DFT results

PbZr3O4F6 (Fm-3m, cubic) | r²SCAN | calculated bandgap energy: 3.30 eV
BaCaTi2O6 (P4mm, tetragonal), at the lattice parameters of BaSrTi2O6 | HSE03 | calculated bandgap energy: 3.20 eV
TlSe-type thallium indium disulfide, +4.5% [001]/[100] shear strain | LDA | calculated bandgap energy: 0.51 eV [experiment: unstrained TlInS2 (C2/c): band gap 2.2 eV (indirect)]
YGe2SbTe5 (P3m1, trigonal), P3m1 atomic arrangement with 40% mixed pairs | HSE06@PBE (remark: doubtful: the step to a band edge, which was taken from another method's bands, may not hold here) | calculated bandgap energy: 0.29 eV
WMoO6, two-dimensional structure | HSE06 | calculated bandgap energy: 1.06 eV
TaAs (P-62m) | PW91 | calculated bandgap energy: 0.00 eV
Re3WS4Se4, sheet | MS2 | calculated bandgap energy: 0.00 eV
Ca3SiSe (P3m1, trigonal) | GGA-PBEsol | calculated bandgap energy: 0.74 eV
AlCu2InO4 (P-3m1, trigonal) | GGA-PBEsol | calculated bandgap energy: 0.46 eV
Cd4Se3Te (P3m1) | PBEsol+D3 (remark: doubtful: the gap is so narrow that the bands may be crossed or inverted) | calculated bandgap energy: 0.08 eV
Cs2TlFeF6 (Fm-3m, cubic), +3.38% [110]/[001] shear strain | LDA (remark: doubtful: the gap is so narrow that the bands may be crossed or inverted) | calculated bandgap energy: 0.09 eV
ScGaN2 (Pmmn, orthorhombic) | GW (G0W0 from PBE) | calculated bandgap energy: 2.61 eV
W2Mo2S5Se3 (P3m1, trigonal), +3.6% (0001) biaxial strain | LDA | calculated bandgap energy: 0.00 eV
InAlSb2 (P-4m2, tetragonal), uniaxial ε_[001] = +2.4%, ε⊥ = 0 | PBE0 | calculated bandgap energy: 1.73 eV
Y2HfTiO7 (Cm, monoclinic), +1% (100) biaxial strain | GLLB-SC | calculated bandgap energy: 6.80 eV
Ga2TeSe (R3m, rhombohedral), +1.5% [1-100] uniaxial strain | SCAN | calculated bandgap energy: 0.47 eV [experiment: GaTe0.5Se0.5 (alloy, monoclinic, C2/m): band gap 1.8 eV (nanostructure, photoluminescence)]
TiTaAlC (P-3m1), +3% biaxial strain in the (0001) plane, other dimensions held | r²SCAN | calculated bandgap energy: 0.00 eV
Sr2ZrSnO6 (P4/mmm, tetragonal) | PBE0@PBE | calculated bandgap energy: 4.71 eV
In2GaAlO4 (P312, trigonal) | GGA-PBE | calculated bandgap energy: 0.00 eV
6H-zinc sulfide | r²SCAN0 | calculated bandgap energy: 4.31 eV [experiment: band gap 3.84 eV (6H)]
ScSnSbSe4, sheet | r²SCAN | calculated bandgap energy: 0.96 eV
YInAlN3 (I4mm, tetragonal), at 10 GPa | PBE0@PBE | calculated bandgap energy: 2.84 eV
VZrCN (P3m1, trigonal) | RPBE | calculated bandgap energy: 0.00 eV
In2GaN3 (P3m1, trigonal) | HSE06 | calculated bandgap energy: 0.66 eV